Simulation summary

crystal; symmetry; case; method; remark; result; measured
ZnTe; P4/nmm; -; r2SCAN+rVV10; -; atomic volume 28 Å^3/atom; ZnTe (F-43m): volume = 28.22 Å³/atom (diffraction)
PbHgLa; P6_3mc; -; OFR2; -; ΔHf -0.5 eV per atom; -
C26H18N4Ni; Cmc2_1; at 1.5 GPa; DD-RSH-CAM; -; calculated direct band gap 2.794 eV; -
Pb3Ti5; P6_3/mcm; -; SevenNet-0 (machine-learned potential); -; min. optical phonon freq. at Γ (imag. as negative) 41.82 cm-1; -
Ga2PtPd2; C2; -; DFT-r2SCAN; -; mean density of states in a window of roughly ±0.2 eV centred on EF 0.189 states/eV per atom; -
B-tantalum(V) oxide; -; -; LAK; doubtful; CBM effective mass 2.31 m_0; -
WNb5Al2; P-4m2; -; DFT-PBEsol; -; atomic volume 17 Å^3/atom; -
CoZr4N5; I4/m; -; r2SCAN+rVV10; not the ground state; ΔHf -1.7 eV per atom; -
MoBaSe3; Pm-3m; -; r2SCAN-L; -; atomic volume 26 Å^3/atom; -
HfFeRhAl; F-43m; -; MACE-MPA-0 (machine-learned potential); -; "polycrystalline longitudinal sound velocity 5.399 km s⁻¹; vt (polycrystal) 2.991 km s⁻¹; elastic-constant Debye temperature TD 406.3 K"; -
Al2GaIn3N6; Cm; -; DFT-r2SCAN; -; atomic volume 13 Å^3/atom; -
SnZrPb2O6; P4/mmm; -; DFT-PBEsol; -; "strong optical absorption onset E_onset at 10 μm⁻¹ 3.425 eV; optical reflectance for 589 nm light 22.60 %; real refractive index (589 nm) 2.812; k (589 nm) 0.000; real refractive index (193 nm) 1.996; k (193 nm) 2.145"; -
SiGe7; P-4m2; -3% uniaxial strain along [001]; AM05; -; atomic volume 22 Å^3/atom; -
SnPSe; Pnna; -1% biaxial strain in the (001) plane; DFT-HSE06; -; calculated direct band gap 2.222 eV; -
TlPS3; Immm; -; DFT-r2SCAN; -; atomic volume 25 Å^3/atom; volume = 24.65 Å³/atom (diffraction)
BaH4O2Br2; C2/m; -; DFT-PBEsol; -; ΔHf -1.5 eV per atom; BaH4O2Br2 (C2/c): formation enthalpy = -1365.2 kJ/mol, or -1.5721 eV/atom (298 K)
C20H14MnO10; P-1; -; rVV10; -; calculated VBM–CBM gap 0.3 eV; -
TiNbN; P4/nmm; -; PET-OMat-S (machine-learned potential); -; bulk modulus K 214 GPa; -
orthorhombic lead zirconium oxide; -; +2% biaxial strain in the (001) plane; DFT-HSE06; -; calculated VBM–CBM gap 3.9 eV; -
Ni3Ti; Fm-3m; -; DFT-r2SCAN; -; "D_calc 8.003 g/cm3; average distance from each atom to its closest neighbor 2.471 angstrom; unit-cell parameter a 5.707 angstrom; mean distance d_avg of the 8 nearest atoms from the Ni site 2.471 angstrom"; -
V2WO6; C2; no spin; DFT-r2SCAN; doubtful: it includes the strain energy of another functional's geometry; relative energy vs. FM start 488.7 meV per V atom; -
manganese(II) hexafluorotitanate (MnTiF6); Fm-3m; -; SOGGA; -; net magnetic moment μ 0.6 Bohr magnetons per atom; -
Sb4Te3; R-3m; -2.25% biaxial strain in the (0001) plane; r2SCAN+D3(BJ); -; "unit-cell parameter a 4.203 angstrom; lattice constant c 86.74 angstrom; D_calc 6.530 g/cm3; average distance from each atom to its closest neighbor 2.977 angstrom; shortest center-to-vertex distance in the Te coordination polyhedron 2.976 angstrom; largest Te–ligand distance in the first coordination shell 3.151 angstrom"; unstrained Sb4Te3 (R-3m): a = 4.275, c = 83.564 Å (293 K, diffraction)
Co4Si; I4/m; spins 120° spiral; DFT (LDA); -; "maximum local spin moment 0.004 μB; energy referenced to the solution from a parallel initial spin alignment 19.59 meV per Co atom"; -
PtTiIr2Ca4N4; Fmmm; -; BLYP; -; mean density of states in a window of roughly ±0.4 eV centred on EF 0.435 states/eV per atom; -
PdGa6; P4/mmm; -; DFT-r2SCAN; -; atomic volume 18 Å^3/atom; -
W3TiSe8; P-6m2; -; HSE06+D3(BJ); doubtful: it includes the strain energy of another functional's geometry; ΔHf -0.7 eV per atom; -
CdAg2GeSeTe3; P1; -; DFT (LDA); doubtful: it includes the strain energy of another functional's geometry; energy measured from that of the Cm ordering with an unlike-pair fraction of 50% 0.065 meV atom⁻¹; -
Mn2NbS6; C2/m; -; DFT (LDA); doubtful: it includes the strain energy of another functional's geometry; ΔHf -0.7 eV per atom; -
AgIr3V2; P4/mmm; -; DFT-PBEsol; -; ΔHf -0.2 eV per atom; -
Ni2RuAgC; P4/mmm; on the lattice of MgRuNi2C; DFT-r2SCAN; -; bulk modulus K 245 GPa; -
aluminum monoselenide (AlSe); Pnnm; -; GW (G0W0@r2SCAN); -; calculated VBM–CBM gap 2.6 eV; -